[PBE] InN [F-43m], (110) surface, 7.1 Å film: VBM depth below vacuum = 5.26 eV
[PBE] orthorhombic ZrSSe(110) [Imma], slab thickness = 5.3 Å: VBM depth below vacuum = 5.79 eV
[LDA] monoclinic Ge2SiN4(010) [P21/m], slab thickness = 7.5 Å: VBM depth below vacuum = 6.13 eV
[WC] ZrNbBSi [R3m], (11-20) surface, 3.4 Å film: VBM depth below vacuum = 3.93 eV
[PBEsol] Ca2SbCl [P3m1], (11-20) surface, 4.6 Å film: VBM depth below vacuum = 4.22 eV
[PBE] zinc-blende mercury(II) telluride(110), slab thickness = 7.1 Å: VBM depth below vacuum = 4.97 eV; vs experiment: HgTe (F-43m): ionisation energy = 5.5 eV (photoelectric threshold)
[HSE06] BeZn2SSe2 [P3m1], (11-20) surface, 3.8 Å film: VBM depth below vacuum = 6.82 eV
[HSE06] Si (elemental silicon), (001)-oriented surface, H-terminated 12.3 Å slab: VBM depth below vacuum = 5.41 eV
[LDA] monoclinic GeSiO4(010) [P21/c], slab thickness = 6.5 Å: VBM depth below vacuum = 8.67 eV
[HSE03] monoclinic Ba3Cd2Sb4(010) [C2/m], slab thickness = 9.9 Å: VBM depth below vacuum = 3.49 eV
[r2SCAN] high-pressure rhombohedral KO3Cl(11-20), slab thickness = 8.6 Å: VBM depth below vacuum = 6.69 eV
[PBE] monoclinic RbAuBr3(010) [C2/m], slab thickness = 11.2 Å: VBM depth below vacuum = 6.34 eV
[PBEsol] tetragonal CdZnTe2(110) [I-42d], slab thickness = 8.9 Å: VBM depth below vacuum = 5.25 eV
[RPBE] tetragonal zirconium(IV) oxide(100), slab thickness = 7.2 Å: VBM depth below vacuum = 5.86 eV
[LDA] gamma-indium(II) selenide, ultrathin sheet, 1-layer: VBM depth below vacuum = 6.00 eV
[revPBE+D3(BJ)] rhombohedral lanthanum gallium oxide(11-20), slab thickness = 5.5 Å: VBM depth below vacuum = 5.65 eV
[PBE+D3(BJ)] rhombohedral BiSbSeTe2 [R3m], ultrathin sheet, N = 2 layers (remark: doubtful): VBM depth below vacuum = 4.66 eV
[HSE06@PBE] tetragonal hafnium(IV) oxide(100), slab thickness = 8.9 Å: VBM depth below vacuum = 6.30 eV
[HSE06@PBE] α-quartz GeO2 [P3221], (0001) surface, 9.5 Å film: VBM depth below vacuum = 9.55 eV
[PBE] GaSb (gallium(III) antimonide), (110)-oriented surface, slab thickness = 8.6 Å: VBM depth below vacuum = 4.39 eV; vs experiment: ionisation energy = 4.76 eV (single crystal, (110) face, photoelectric threshold)
[PBE] Mg4GaBi [R-3m], (11-20) surface, 4.7 Å film: VBM depth below vacuum = 3.34 eV
[HSE06@PBE] monoclinic InGaAlP3(010) [Cm], slab thickness = 6.0 Å: VBM depth below vacuum = 5.92 eV
[PBEsol] cubic Cs2SnI6 (dicesium tin hexaiodide) [Fm-3m], (111)-oriented surface, slab thickness = 6.7 Å: VBM depth below vacuum = 5.69 eV; vs experiment: Cs2SnI6 (Fm-3m): ionisation energy = 5.94 eV (powder, 300 K, UPS)
[HSE06] Zn2CdHg3Te6 [Cm], (010) surface, 6.7 Å film: VBM depth below vacuum = 5.87 eV
[LDA] gamma-GaSe [R3m], sheet, 4 layers (remark: doubtful): VBM depth below vacuum = 5.45 eV; vs experiment: GaSe (P-6m2): ionisation energy = 5.4 eV (ultraviolet photoemission in ultrahigh vacuum)
[PBE] tetragonal MgHg4Te5(100) [I-4m2], slab thickness = 4.6 Å: VBM depth below vacuum = 5.19 eV
[HSE06] trigonal InGaSe2 [P3m1], ultrathin sheet, N = 4 layers (remark: doubtful): VBM depth below vacuum = 5.95 eV
[LDA] perovskite calcium manganese oxide(100) [Pnma], slab thickness = 5.3 Å (remark: not the ground state): VBM depth below vacuum = 5.04 eV
[HSE06] InBiSb2Te6, ultrathin sheet (remark: doubtful): VBM depth below vacuum = 5.48 eV
[PW91] keatite (silicon(IV) oxide), (001)-oriented surface, slab thickness = 9.1 Å: VBM depth below vacuum = 7.67 eV; vs experiment: SiO2 (amorphous): ionisation energy = 9.4 eV
[RPBE] trigonal CaMg2Sb2(0001) [P-3m1], slab thickness = 15.2 Å: VBM depth below vacuum = 3.88 eV
[PBE] hexagonal KCaCO3F(11-20) [P-6m2], slab thickness = 7.7 Å: VBM depth below vacuum = 5.68 eV